Task: estimate the DFT (r2SCAN) result for TiRh5 [Cmmm] (-1% [001] uniaxial strain).
Answer: lattice constant a 3.817 Å, lattice constant b 11.53 Å, lattice constant c 3.776 Å, density 11.24 g/cm³, mean distance to the nearest neighbour 2.679 Å and shortest distance from Ti to its first shell of neighbours 2.685 Å

When unstrained Ag2ZnSnS4 (pirquitasite, I-4) is measured, the density is 4.822 g/cm³ (calculated from X-ray cell, X-ray diffraction).
Q: What does hybrid DFT (HSE06) give for wurtzite-kesterite AZTS ((001) biaxial strain, ε = +0.75%)?
A: The lattice constant a is 6.677 Å, the lattice constant b is 6.933 Å, the lattice constant c is 10.52 Å, the density is 4.659 g/cm³, the mean distance to the nearest neighbour is 2.418 Å and the shortest distance from Sn to its first shell of neighbours is 2.404 Å.

Task: estimate the DFT (r2SCAN) result for Ag2SnSe2Te [Cmc21].
Answer: lattice constant a 12.89 Å, lattice constant b 7.613 Å, lattice constant c 7.279 Å, density 5.765 g/cm³ and mean distance to the nearest neighbour 2.613 Å

Q: What does DFT (r2SCAN) give for In2Al2As3Sb [R3m] (+2% [1-100] uniaxial strain)?
A: The lattice constant a is 4.296 Å, the lattice constant c is 41.67 Å, the density is 4.776 g/cm³, the mean distance to the nearest neighbour is 2.548 Å, the shortest distance from As to its first shell of neighbours is 2.449 Å and the longest distance from As to its first shell of neighbours is 2.640 Å.

Task: estimate the DFT (r2SCAN) result for LaY3Pd4O10 [Pm] ((001) biaxial strain, ε = -2.4%).
Answer: lattice constant a 6.320 Å, lattice constant b 5.379 Å, lattice constant c 6.680 Å, density 7.251 g/cm³, mean distance to the nearest neighbour 2.082 Å and shortest distance from Pd to its first shell of neighbours 2.001 Å

In the lab, unstrained Sc2O3 (monoclinic, C2/m) shows a density of 4.163 g/cm³.
Q: What does DFT (r2SCAN) give for B-type Sc2O3 [C2/m] (-1.5% uniaxial strain along [001])?
A: The lattice constant a is 13.33 Å, the lattice constant b is 3.197 Å, the lattice constant c is 7.876 Å, the density is 4.162 g/cm³, the mean distance to the nearest neighbour is 2.069 Å and the shortest distance from O to its first shell of neighbours is 2.025 Å.

Experimentally, unstrained MnTe (hexagonal, P63/mmc) has a density of 6 g/cm³ (298 K).
Q: What does DFT (PBEsol) give for MnTe [Cmc21] (-2.4% biaxial strain in the (100) plane)?
A: The lattice constant a is 4.505 Å, the lattice constant b is 7.195 Å, the lattice constant c is 7.012 Å, the density is 5.334 g/cm³, the mean distance to the nearest neighbour is 2.639 Å and the shortest distance from Te to its first shell of neighbours is 2.639 Å.

Q: What does DFT (r2SCAN) give for KNaCa2Cl2Br4 [Amm2]?
A: The lattice constant a is 10.13 Å, the lattice constant b is 4.211 Å, the lattice constant c is 13.75 Å, the density is 3.016 g/cm³ and the mean distance to the nearest neighbour is 2.850 Å.

Task: estimate the DFT (r2SCAN) result for Ba4SeTe3 [Pmmm] ((001) biaxial strain, ε = -1.6%).
Answer: lattice constant a 4.834 Å, lattice constant b 6.864 Å, lattice constant c 9.976 Å, density 5.073 g/cm³, mean distance to the nearest neighbour 3.413 Å and shortest distance from Te to its first shell of neighbours 3.432 Å

As measured, unstrained MnPt3 (Pm-3m) has a = 3.897 Å (diffraction).
Task: estimate the DFT (r2SCAN) result for L12 MnPt3 [Pm-3m] ((111) biaxial strain, ε = +2%).
Answer: lattice constant a 3.942 Å, density 17.37 g/cm³, mean distance to the nearest neighbour 2.755 Å, shortest distance from Mn to its first shell of neighbours 2.755 Å, longest distance from Mn to its first shell of neighbours 2.820 Å and strain normal to the (111) plane -1.526 %

Q: What does DFT (r2SCAN) give for thallous hexafluorophosphate [R-3m] ((0001) biaxial strain, ε = +1.6%) (remark: doubtful: two programs disagree under PBEsol)?
A: The lattice constant a is 7.542 Å, the shortest distance from Tl to its first shell of neighbours is 3.038 Å and the longest distance from Tl to its first shell of neighbours is 3.049 Å.

Q: What does DFT (r2SCAN) give for PtNi3O6 [R3] ((0001) biaxial strain, ε = +3%)?
A: The lattice constant a is 5.141 Å, the lattice constant c is 13.06 Å, the density is 7.783 g/cm³, the mean distance to the nearest neighbour is 1.948 Å, the shortest distance from O to its first shell of neighbours is 1.922 Å and the longest distance from O to its first shell of neighbours is 2.185 Å.